[mBEEF] AlB2-type MgB2 in P6/mmm: calculated band gap E_g = 0.00 eV; vs experimental value: band gap = 0 eV (a metal, no gap)
[r2SCAN] LaZnAs in P3m1: calculated band gap E_g = 0.00 eV
[HSE06] orthorhombic ScTi3 in Cmcm: calculated band gap E_g = 0.00 eV
[WC] cubic Ba2TiSnO6 in Fm-3m, at p = 3 GPa: calculated band gap E_g = 3.03 eV
[r2SCAN] rhombohedral FrKBr2 in R-3m, cell parameters taken from FrKCl2: calculated band gap E_g = 4.80 eV
[LDA] orthorhombic CdAsP in I212121: calculated band gap E_g = 0.35 eV
[HSE06] RbZnSb in P-6m2: calculated band gap E_g = 1.11 eV
[LDA+U] rhombohedral PtNi3O6 in R3, ε_biax = +2% in the (0001) plane: calculated band gap E_g = 0.39 eV
[PBEsol] Zr4CdGa in I422, +2% uniaxial strain along [110], other dimensions held: calculated band gap E_g = 0.00 eV
[HSE06] rhombohedral Sc4Ir3 in R-3m: calculated band gap E_g = 0.00 eV
[HSE06] tetragonal NaAgMgSnS4 in I-4: calculated band gap E_g = 2.31 eV
[PBEsol+D3(BJ)] rhombohedral Ga7P2Sb5 in R3m: calculated band gap E_g = 0.00 eV
[PBEsol] orthorhombic MgScNO in Pmma: calculated band gap E_g = 1.90 eV
[r2SCAN] rhombohedral aluminum monoxycarbide (Al2CO) in R-3m: calculated band gap E_g = 1.21 eV
[OFR2] rhombohedral Mg5ZnO6 in R32, ε_biax = -0.5% in the (0001) plane: calculated band gap E_g = 2.87 eV
[HSE06] Zr4CN in Cmmm, +2% biaxial strain in the (010) plane, other dimensions held: calculated band gap E_g = 0.00 eV
[TM] LiAlI4 in I-4: calculated band gap E_g = 3.74 eV
[HSE06] tetragonal AgHg2AlTe4 in I-42m, at p = 3 GPa: calculated band gap E_g = 1.12 eV
[HSE06] Sc2ZrN3 in Immm, -1.5% uniaxial strain along [010], other dimensions held: calculated band gap E_g = 0.00 eV
[LDA+SOC] tetragonal BaCaAgAu2 in I-4m2: calculated band gap E_g = 0.00 eV
[PBEsol] NaTlCu2Te2 in P-3m1: calculated band gap E_g = 0.44 eV
[SCAN] tetragonal silver aluminum oxide (AgAlO2) in I-42d: calculated band gap E_g = 1.07 eV; vs experimental value: AgAlO2 (Pna21): band gap = 2.83 eV
[PBEsol+SOC] cubic TaRuAs in F-43m, ε_biax = +1.5% in the (111) plane: calculated band gap E_g = 0.34 eV
[DD-r²SCANH] monoclinic HfZrS3Se in Pm: calculated band gap E_g = 1.73 eV